Calculated properties

Crystal; Space group; System; Theory; Remark; Least direct gap by G0W0 from r2SCAN [eV]; Excess of the least direct gap over the band gap by G0W0 from r2SCAN [eV]; experiment
Ge1 Li8 O6; P6₃cm; start: r²SCAN; G₀W₀@r2SCAN; -; 7.08; 0.00; -
H3 Na1 O3 Zn1; P4₂bc; start: r²SCAN; G₀W₀@r2SCAN; -; 6.81; 0.08; -
Cd1 Te3 Zn2; Cc; start: r²SCAN; G₀W₀@r2SCAN; -; 2.31; 0.00; -
ordered Mg₀.₂₅Zn₀.₇₅Te; I4̄2m; start: r²SCAN; G₀W₀@r2SCAN; -; 2.88; 0.00; Mg0.25Zn0.75Te (alloy, F-43m): band gap = 2.4 eV (UV-vis-NIR transmittance)
Al2 Mg1 Te4; I4̄; start: r²SCAN; G₀W₀@r2SCAN; -; 3.54; 0.00; -
Er1 H1 Se1; P6̄m2; start: r²SCAN; G₀W₀@r2SCAN; 4f levels left out; 3.33; 0.62; -
C3 Dy2 N6; C2/m; start: r²SCAN; G₀W₀@r2SCAN; 4f levels left out; 4.64; 0.25; -
tetragonal GeO₂; -; start: r²SCAN; G₀W₀@r2SCAN; -; 4.40; 0.00; optical gap = 5.35 eV (rutile, direct-allowed transition)
Ga1 Ge1 Te1; R3̄m; start: r²SCAN; G₀W₀@r2SCAN; -; 1.11; 0.00; -
Au1 O2 Sr1; C2/m; start: r²SCAN; G₀W₀@r2SCAN; -; 3.46; 0.30; -
Bi3 In1 S6; R3m; start: r²SCAN; G₀W₀@r2SCAN; -; 1.53; 0.00; -
wurtzite AlN; P63mc; start: r²SCAN; G₀W₀@r2SCAN; -; 6.37; 0.00; band gap = 6.2 eV (2H, direct)
orthorhombic FeSi₂; -; start: r²SCAN; G₀W₀@r2SCAN; -; 1.20; 0.01; smallest direct gap = 0.83 eV
In1 Sc1 Se2; R3̄m; start: r²SCAN; G₀W₀@r2SCAN; -; 1.89; 0.99; -
ordered In₀.₅Al₀.₅N; Pna2₁; start: r²SCAN; G₀W₀@r2SCAN; -; 3.11; 0.00; In0.5Al0.5N (alloy, wurtzite, P63mc): optical gap = 2.56 eV (film, sputtered on sapphire, degenerate n-type 10^20-10^21 cm-3, Burstein-Moss shifted)